First-principles data

CrMnPt₆ [P4/mmm] (+1% isotropic strain within the (110) plane) was studied in PBEsol, where its density of electronic states g(E) within roughly 0.2 eV on either side of the Fermi level equals 1.151 states/eV per atom, its electron spin polarization in an energy window around E_F equals 50.04 %, its maximum spin magnetic moment on a single atom equals 3.734 μ_B and its average in-plane normal stress (+ tensile, − compressive) equals 4.316 GPa.

Ni₃Sb₂ [Ibam] (+2% isotropic strain within the (001) plane) was studied in LDA, where its density of electronic states g(E) within roughly 0.2 eV on either side of the Fermi level equals 0.458 states/eV per atom.

VRh₃ [Pm3̄m] (+0.8% isotropic strain within the (111) plane) was studied in PBEsol, where its density of electronic states g(E) within roughly 0.2 eV on either side of the Fermi level equals 0.600 states/eV per atom, its mean Fermi velocity ⟨v_F⟩ equals 4.825 10⁵ m/s, its E(ε) − E(0) equals 3.266 meV/atom and its average in-plane normal stress (+ tensile, − compressive) equals 4.964 GPa.

Within HISS, CV₂ [P3̄m1] is found to have a density of electronic states g(E) within roughly 0.2 eV on either side of the Fermi level of 0.278 states/eV per atom and a mean Fermi velocity ⟨v_F⟩ of 3.119 10⁵ m/s.

Sc₂BC₂ [I4/mmm] (+0.75% isotropic strain within the (001) plane) was studied in WC, where its density of electronic states g(E) within roughly 0.2 eV on either side of the Fermi level equals 0.375 states/eV per atom.

Ti3GaC [Pm-3m] (+1.5% biaxial strain in the (001) plane) was studied in LDA, where its density of electronic states g(E) within roughly 0.2 eV on either side of the Fermi level equals 0.670 states/eV per atom.

Within PBEsol, LaCo₂Zn₂ [I4/mmm] is found to have a density of electronic states g(E) within roughly 0.2 eV on either side of the Fermi level of 0.714 states/eV per atom, a VRH shear modulus G of 32.33 GPa, a Hill Young's modulus E_H of 88.18 GPa, a single-crystal elastic constant C11 of 158.9 GPa, a single-crystal elastic constant C12 of 56.56 GPa and a single-crystal elastic constant C13 of 96.77 GPa.

Within r2SCAN+SOC, Ti₃Pd₅ [P4/mmm] is found to have a density of electronic states g(E) within roughly 0.2 eV on either side of the Fermi level of 0.631 states/eV per atom.

TaWMo₂C₄ [P3m1] (under 1.5 GPa pressure) was studied in LAK, where its density of electronic states g(E) within roughly 0.2 eV on either side of the Fermi level equals 0.316 states/eV per atom.

Within AM05, CrB-type YGe is found to have a density of electronic states g(E) within roughly 0.2 eV on either side of the Fermi level of 0.496 states/eV per atom and a mean Fermi velocity ⟨v_F⟩ of 4.785 10⁵ m/s.

As₂Ga₂S₃Te₃ [R3m] (+1% isotropic strain within the (0001) plane) was studied in r2SCAN+rVV10 (remark: doubtful: the average over energy may be far from the value at the Fermi level itself, and can even change the other way), where its density of electronic states g(E) within roughly 0.2 eV on either side of the Fermi level equals 0.105 states/eV per atom.

Within mBEEF, Co₃Pt [I4/mmm] is found to have a density of electronic states g(E) within roughly 0.2 eV on either side of the Fermi level of 0.686 states/eV per atom, an electron spin polarization in an energy window around E_F of -61.05 % and a maximum spin magnetic moment on a single atom of 1.988 μ_B.

Within HSE06+D3(BJ), ScBN₂ [P2₁/m] is found to have a density of electronic states g(E) within roughly 0.2 eV on either side of the Fermi level of 0.159 states/eV per atom.

Sr₂HfTiSe₆ [P4mm] (under 1 GPa pressure) was studied in r2SCAN-L, where its density of electronic states g(E) within roughly 0.2 eV on either side of the Fermi level equals 0.157 states/eV per atom.

Within LDA, Al₅MoRh₄ [P4/mmm] is found to have a density of electronic states g(E) within roughly 0.2 eV on either side of the Fermi level of 0.517 states/eV per atom and a maximum spin magnetic moment on a single atom of 0.000 μ_B.

Within LDA, Cu₆Pb [R3̄m] is found to have a density of electronic states g(E) within roughly 0.2 eV on either side of the Fermi level of 0.304 states/eV per atom.

HfRu₅Al₄ [P4/mmm] (under 5 GPa pressure) was studied in M06-SX, where its density of electronic states g(E) within roughly 0.2 eV on either side of the Fermi level equals 0.321 states/eV per atom.

Mn₂GaAl [P4/mmm] was studied in HLE17, where its density of electronic states g(E) within roughly 0.2 eV on either side of the Fermi level equals 0.564 states/eV per atom, its mean Fermi velocity ⟨v_F⟩ equals 4.477 10⁵ m/s, its electron spin polarization in an energy window around E_F equals -52.35 % and its maximum spin magnetic moment on a single atom equals 3.287 μ_B.

Pt2Si [I4/mmm] (-2% uniaxial strain along [110]) was studied in r2SCAN, where its density of electronic states g(E) within roughly 0.2 eV on either side of the Fermi level equals 0.227 states/eV per atom, its mean Fermi velocity ⟨v_F⟩ equals 11.68 10⁵ m/s, its E(ε) − E(0) equals 7.691 meV/atom and its σ (uniaxial, tension positive) equals -8.157 GPa.

Fe₂Co₃Pt₂Ni [Pmm2] was studied in r2SCAN, where its density of electronic states g(E) within roughly 0.2 eV on either side of the Fermi level equals 0.650 states/eV per atom, its electron spin polarization in an energy window around E_F equals -63.31 % and its maximum spin magnetic moment on a single atom equals 2.984 μ_B.

fct FePt (under 8 GPa pressure) was studied in HSE03, where its density of electronic states g(E) within roughly 0.2 eV on either side of the Fermi level equals 0.389 states/eV per atom, its electron spin polarization in an energy window around E_F equals -45.82 % and its maximum spin magnetic moment on a single atom equals 3.331 μ_B. Experiment gives FePt (P4/mmm) an ordered moment of 2.8 μB (for Fe, by neutron diffraction, on a bulk sample).

Sn₂GeSi [R3̄m] ((112̄0) plane strained biaxially by +2.4%, remaining dimensions unchanged) was studied in r2SCAN, where its density of electronic states g(E) within roughly 0.2 eV on either side of the Fermi level equals 0.114 states/eV per atom and its average in-plane normal stress (+ tensile, − compressive) equals 2.919 GPa.

Within r2SCAN, Ta5Ag3 [C2/m] (+0.8% biaxial strain in the (010) plane) is found to have a density of electronic states g(E) within roughly 0.2 eV on either side of the Fermi level of 0.807 states/eV per atom, an E(ε) − E(0) of 1.964 meV/atom and an average in-plane normal stress (+ tensile, − compressive) of 2.138 GPa.

Within WC, SnGePb₄ [Cm] (uniaxial strain ∥ [010]: -3%, transverse dimensions constant) is found to have a density of electronic states g(E) within roughly 0.2 eV on either side of the Fermi level of 0.211 states/eV per atom.

Within MS-B86bl, HfTa₄W₅ [P4/mmm] (strained +2.4% in shear between [100] and [001]) is found to have a density of electronic states g(E) within roughly 0.2 eV on either side of the Fermi level of 0.881 states/eV per atom.

Within MS1, Hf3Ge2 [P4/mbm] is found to have a density of electronic states g(E) within roughly 0.2 eV on either side of the Fermi level of 0.702 states/eV per atom.

Within HSE06, Sc5RhPd4 [P4/mmm] is found to have a density of electronic states g(E) within roughly 0.2 eV on either side of the Fermi level of 0.433 states/eV per atom.

Within MS0, V2Cu3 [I4/mmm] (remark: doubtful: the average over energy may be far from the value at the Fermi level itself, and can even change the other way) is found to have a density of electronic states g(E) within roughly 0.2 eV on either side of the Fermi level of 0.895 states/eV per atom.

Within r2SCAN, Y₈Pd [P6̄2m] is found to have a density of electronic states g(E) within roughly 0.2 eV on either side of the Fermi level of 1.193 states/eV per atom.

Within PBEsol, Ni4Ge [P-1] is found to have a density of electronic states g(E) within roughly 0.2 eV on either side of the Fermi level of 1.091 states/eV per atom.

Within PBEsol+SOC, CrCu₂ZnN [P4/mmm] (-1.5% isotropic strain within the (001) plane) is found to have a density of electronic states g(E) within roughly 0.2 eV on either side of the Fermi level of 0.500 states/eV per atom, a maximum spin magnetic moment on a single atom of 1.321 μ_B and a highest atom-resolved orbital moment m_L in absolute value of 0.009 μ_B.

NaAuTe2 [C2/m] (+2% biaxial strain in the (001) plane, other dimensions held) was studied in WC (remark: doubtful: it relaxed to a cell whose proportions differ from the given one's by over 8%), where its density of electronic states g(E) within roughly 0.2 eV on either side of the Fermi level equals 0.241 states/eV per atom, its mean Fermi velocity ⟨v_F⟩ equals 7.113 10⁵ m/s, its E(ε) − E(0) equals 5.343 meV/atom and its average in-plane normal stress (+ tensile, − compressive) equals 1.285 GPa.